We ran r2SCAN meta-GGA on orthorhombic Ag$_2$GeTeS$_2$ (space group Imm2, orthorhombic) and found that its calculated least direct gap is 0.41 eV.

We ran r2SCAN meta-GGA on tetragonal Ag$_2$CuSbSe$_4$ (space group I-4, tetragonal) and found that its density is 5.77 g/cm³, its energy above competing phases is 14 meV/atom and its cohesive energy is 2.97 eV/atom.

We ran r2SCAN+rVV10 on a (001)-oriented surface of orthorhombic LaTeCl (space group Pnma, orthorhombic) and found that its surface energy is 0.57 J/m².

When Ti2ZnN (space group Cmcm) is calculated with phonons alone in r2SCAN, at 300 K, the mean free path of electrons at 300 K in r2SCAN, with any correction for spin-orbit coupling is 3.8 nm and the phonon-limited resistivity at 300 K in r2SCAN, with any correction for spin-orbit coupling is 54.54 μΩ cm.

When monoclinic TeSe$_2$ (space group C2, monoclinic) is calculated with rev-vdW-DF2, the net magnetic moment is 0.00 μB per atom.

When hexagonal La$_3$AgSnSe$_7$ (space group P6$_3$, hexagonal) is calculated with phonons at Γ and the response to a field (r2SCAN+rVV10), the static permittivity, as AMSET was given it is 16.6 and the polar phonon's effective energy is 22 meV.

We ran r2SCAN meta-GGA on tetragonal Nb$_2$S (space group P4/nmm, tetragonal) and found that its shear modulus is 51 GPa and its Young's modulus is 124 GPa.

We ran derived from Eliashberg theory (on r2SCAN's linear response, with PBEsol's spin-orbit correction) on tetragonal LaPdSn$_3$ (space group I4mm, tetragonal) (spin-orbit: if heavy) and found that its depairing current density without defects is 0.00 MA/cm².

When Mn2TiO6 (space group P-31m) is calculated with Boltzmann equation in the hybrid HSE06 (remark: without scattering by spins), the ratio of the best direction's lattice thermal conductivity to the worst's at 300 K by the Boltzmann equation in HSE06 is 1.18, the lattice thermal conductivity in its worst direction at 300 K by the Boltzmann equation in HSE06 is 9.10 W/(m K) and the mean lattice thermal conductivity in HSE06 at 300 K is 10.18 W/(m K).

We ran r2SCAN meta-GGA on monoclinic mercury(II) orthoarsenate (space group P2$_1$/c, monoclinic) and found that its bulk modulus is 52 GPa.

When the (102) surface of MnCo2Ga3 (space group P4/mmm) is calculated with r2SCAN meta-GGA, the surface energy is 1.58 J/m².

We ran r2SCAN0 on palmierite-type Ba$_3$Nb$_2$O$_8$ and found that its formation energy is -3.19 eV per atom.

When monoclinic Nd$_5$Mg$_2$ (space group C2/c, monoclinic) is calculated with r2SCAN, with independent particles, the film's extinction coefficient k at 193 nm is 1.75 and the film's refractive index n at 193 nm is 0.80.

When CaSnN2 (space group Pna21) is calculated with HSE06 hybrid DFT, the calculated band gap is 2.47 eV. Measurements on CaSnN2 (R-3m) find a band gap of 2.3 eV (UV-vis diffuse reflectance).

We ran r2SCAN meta-GGA on tetragonal Zr$_3$Si (space group P4$_2$/n, tetragonal) and found that its volume is 20.7 Å³ per atom.

When tetragonal CuInSiTe$_4$ (space group I-4, tetragonal) is calculated with r2SCAN+rVV10, the volume is 30.0 Å³ per atom.

When trigonal Sc$_2$Zr$_3$N$_4$ (space group P-3m1, trigonal) (wavelength: 633, thickness: 10) is calculated with DFT (PBEsol), the least plasma energy over polarisations is 2.59 eV, the ratio of the second-greatest to the greatest of the three principal plasma energies is 0.99, the reflectance at 633 nm is 49 %, the plasmonic quality −ε1/ε2 at 633 nm is 0.35, the lightness L* is 69 and the redness a* is 8.

When monoclinic Ti$_2$TaC$_2$ (space group C2/c, monoclinic) is calculated with the Boltzmann equation for a metal (r2SCAN, scaled by Ziman's formula, with PBEsol's spin-orbit correction), the phonon-limited resistivity at 77 K by Ziman's formula in r2SCAN, with any correction for spin-orbit coupling is 2.11 μΩ cm.

When monoclinic CdNpO$_4$ (space group C2/m, monoclinic) is calculated with derived from displacements and Berry phases for the dielectric response (r2SCAN), the lowest polar vibration is 72 cm⁻¹.

When a (010)-oriented surface of orthorhombic CsCuZrSe$_3$ (space group Cmcm, orthorhombic) is calculated with r2SCAN meta-GGA, the ionization potential is 1.57 eV.

We ran Boltzmann equation in the hybrid HSE06, with Sr's mass set to 150.4 on double perovskite Sr$_2$LuBiO$_6$ (temperature: 300, mass of: Sr, mass: 150.4) and found that its mean lattice thermal conductivity at 300 K by the Boltzmann equation in HSE06, with one element's mass changed is 3.71 W/(m K), its lattice thermal conductivity in its best direction at 300 K by the Boltzmann equation in HSE06, with one element's mass changed is 3.87 W/(m K), its lattice thermal conductivity in its worst direction at 300 K by the Boltzmann equation in HSE06, with one element's mass changed is 3.55 W/(m K), its ratio of the best direction's lattice thermal conductivity to the worst's at 300 K by the Boltzmann equation in HSE06, with one element's mass changed is 1.09, its mean lattice thermal conductivity with one isotope of each element at 300 K by the Boltzmann equation in HSE06, with one element's mass changed is 3.71 W/(m K) and its mean width of the phonons, as a share of their frequency, at 300 K by the Boltzmann equation in HSE06, with one element's mass changed is 3.08 %.

When a (121)-oriented surface of orthorhombic Pr$_2$Pd$_3$Ge$_5$ (space group Ibam, orthorhombic) is calculated with r2SCAN meta-GGA, the surface energy is 1.09 J/m².

When V8Rh (space group I4/mmm) is calculated with r2SCAN meta-GGA, the density is 7.13 g/cm³, the energy above competing phases is 2 meV/atom, the cohesive energy is 4.95 eV/atom and the states at Fermi level is 1.14 per eV per atom.

We ran r2SCAN meta-GGA on the (100) surface of Ba3IrO7 (space group P4/mbm) and found that its work function is 4.52 eV.